DFT-PBEsol gives the (11-20) surface plane of yttrium indium tin bromide (YInSnBr6) in P312, trigonal (14.8 Å thick film) an E_vac − E_VBM of 6.03 eV.

DFT (r2SCAN) gives CrRu3 in P63/mmc a unit-cell edge length a of 5.329 Å, a c of 8.496 Å, a density of 11.29 g/cm3, an average nearest-neighbour interatomic distance of 2.613 Å and a shortest nearest-neighbor distance of 2.604 Å.

HSE03 predicts that rhombohedral Ba2BiTaO6 has a calculated largest gap near E_F of 3.409 eV and a calculated energy separation between the highest filled and lowest empty states of 3.409 eV. In the lab, Ba2BiTaO6 (R-3) shows a band gap of 3.2 eV (film, 40 nm, optical absorption).

PBEsol+DMFT gives a neutral vanadium-on-Hf antisite (next to 1 C and 5 N) in Hf3VCN3 in Amm2, orthorhombic (supercell of 32 atoms) a largest long-lived d-shell local moment in the paramagnetic state of 1.986 μB and a largest instantaneous d-shell magnetic moment of 2.463 μB.

DFT (LDA) gives the (10-10) surface plane of CsIBr2 in R-3m, rhombohedral (11.1 Å thick film) a calculated E_gap of 1.80 eV.

DFT-PBEsol predicts that the (110) surface plane of Mg-Y-Pd-Au compound MgYPdAu in F-43m, cubic (7.2 Å thick film) has a work function φ of 3.52 eV.

DFT (r2SCAN) predicts that a neutral vacant Rh site (site 3 of 3) in Rh-Pt compound Rh5Pt2 in I4/mmm, tetragonal (rhodium-rich, 35 atoms/cell) has a defect formation enthalpy ΔH_f of 1.88 eV.

AM05 gives the Mo-W-Pt compound MoW3Pt4 in Fmm2, orthorhombic (remark: doubtful: it includes the strain energy of another functional's geometry) a ΔE_f of -0.28 eV per atom.

DFT (r2SCAN) gives rhodium palladium platinum oxide (Rh4Pd3PtO8) in R-3m, rhombohedral a density of 9.086 g/cm3, an average nearest-neighbour interatomic distance of 2.006 Å, a unit-cell edge length a of 6.063 Å, a c of 18.15 Å, a mean nearest-neighbour (NN) distance of palladium for a coordination number of 2 of 2.000 Å and a mean nearest-neighbour (NN) distance of platinum for a coordination number of 2 of 1.992 Å.

BEEF-vdW gives a neutral vacant Ge site (5-fold site) in barium magnesium germanide (BaMg4Ge3) in P4/mmm, tetragonal (supercell of 32 atoms) an average DOS within approximately ±0.4 eV of the Fermi level of 0.192 states/eV per atom.

hybrid DFT (HSE06) predicts that the (001) surface of ZrTi4 in I4/m (8.3 Å film) has a calculated E_gap of 0.00 eV.

MACE-MPA-0 (machine-learned potential) gives VPdAu in I4mm a frequency of the lowest Γ-point optical mode (negative values denote imaginary frequencies) of 82.45 cm^-1.

BEEF-vdW gives a sheet of Ta2NbMo2S10 in Cm (1 layer) (remark: doubtful: it includes the strain energy of another functional's geometry) a ΔE_f of -0.96 eV per atom.

r2SCAN+D3(BJ) gives the (100) surface plane of La-Au-In-Ga compound LaAuInGa2 in Imm2, orthorhombic (8.7 Å thick film) (remark: doubtful: it includes the strain energy of another functional's geometry) an E_surf of 1.18 J m⁻².

DFT (r2SCAN) gives ScFeAl in Amm2 a unit-cell edge length a of 8.431 Å, a b of 5.201 Å and a c of 8.867 Å.

DFT (r2SCAN) gives a substitutional Ge impurity at the Al site in Ta-Ru-Al compound Ta3Ru4Al in P4/mmm, tetragonal (substituted fraction x = 1/4) a ΔE_sub of 1.42 eV.